First-principles data

DFT-PBE run on tetragonal Ba3Mn4Ge16 in I4/mmm, #139 finished: max. atomic spin moment ms = 2.310 μ_B
DFT-PBE run on orthorhombic ZrNi2Cu5Al5 in Imm2, #44 finished: max. atomic spin moment ms = 0.000 μ_B
vdW-DF-C09 run on cubic lead ferrotantalate (Pb2FeTaO6) in Fm-3m, #225, [111] axis strained uniaxially by +3% (remark: not the ground state) finished: max. atomic spin moment ms = 3.972 μ_B; vs experiment: unstrained Pb2FeTaO6 (alloy, R3m): ordered moment = 3.08 μB (for Fe, 10 K, neutron powder diffraction)
DFT-PBE run on monoclinic CdMnS2 in Cm, #8, [100] axis strained uniaxially by +1.2% finished: max. atomic spin moment ms = 4.192 μ_B, energy difference ΔE with respect to the unstrained lattice = 0.486 meV/atom, uniaxial stress (tension positive) = 0.591 GPa
DFT-PBEsol run on CaFeSi2O6 in C2/c, -2.25% uniaxial strain along [001] finished: max. atomic spin moment ms = 3.584 μ_B, energy difference ΔE with respect to the unstrained lattice = 3.111 meV/atom, uniaxial stress (tension positive) = -3.812 GPa
optB88-vdW run on FeC2N2S2 in P-1, +1.6% biaxial strain in the (001) plane, other dimensions held finished: max. atomic spin moment ms = 1.870 μ_B; vs experiment: unstrained FeC2N2S2 (C2/m): ordered moment = 4.95 μB (for Fe, 10 K, neutron powder diffraction)
DFT-r2SCAN run on tetragonal CaMnF4 in I4/mcm, #140 finished: max. atomic spin moment ms = 4.640 μ_B
DFT-r2SCAN run on tetragonal Ca2VGe2O8 in P4bm, #100 finished: max. atomic spin moment ms = 1.020 μ_B
DFT-r2SCAN run on hexagonal FeI3O9 in P6_3, #173 (remark: not the ground state) finished: max. atomic spin moment ms = 4.110 μ_B; vs experiment: ordered moment = 4.08 μB (for Fe, 1.6 K, neutron powder diffraction)
DFT-PBEsol run on HgMnTe2 in P-4m2 (remark: not the ground state) finished: max. atomic spin moment ms = 4.280 μ_B
PBE+U run on monoclinic Cr3AgO6 in C2/m, #12 finished: max. atomic spin moment ms = 2.930 μ_B
DFT-PBE run on Mn3Ni20As6 in Fm-3m finished: max. atomic spin moment ms = 3.940 μ_B
PBE+U run on Gd2Au2Cu4As5 in I4/mmm finished: max. atomic spin moment ms = 6.910 μ_B
DFT-PBEsol run on rhombohedral nickel(II) carbonate (NiCO3) in R-3c, #167 (remark: not the ground state) finished: max. atomic spin moment ms = 1.586 μ_B; vs experiment: ordered moment = 1.9 μB (for Ni, at 4.5 K, by neutron diffraction, on a powder)
DFT-PBE run on BaSrLaRuO6 in R3 finished: max. atomic spin moment ms = 1.552 μ_B
DFT-r2SCAN run on LiMnBiF6 in P321 finished: max. atomic spin moment ms = 4.630 μ_B
DFT-HSE06 run on HfVSSe3 in P3m1 finished: max. atomic spin moment ms = 1.414 μ_B
DFT-PBE run on rhombohedral V3InO6 in R3, #146 finished: max. atomic spin moment ms = 1.238 μ_B
DFT-PBEsol run on rhombohedral cesium nickel trichloride (CsNiCl3) in R-3m, #166 finished: max. atomic spin moment ms = 1.382 μ_B; vs experiment: CsNiCl3 (P63/mmc): ordered moment = 1.1 μB (for Ni, neutron diffraction)
PBE+U run on orthorhombic Mg2CrP2O9 in Iba2, #45 finished: max. atomic spin moment ms = 2.240 μ_B
DFT-PBE run on CoCu3 in Cmmm, +3% biaxial strain in the (001) plane finished: max. atomic spin moment ms = 1.461 μ_B
PBE+U run on V4Tl3O8 in Pmmn finished: max. atomic spin moment ms = 1.860 μ_B
DFT (LDA) run on rhombohedral GeCr2SiTe6 in R3, #146 finished: max. atomic spin moment ms = 3.163 μ_B
DFT-PBE run on orthorhombic barium manganese tetrafluoride (BaMnF4) in Cmc2_1, #36 finished: max. atomic spin moment ms = 4.566 μ_B; vs experiment: ordered moment = 4.8 μB (for Mn, neutron diffraction)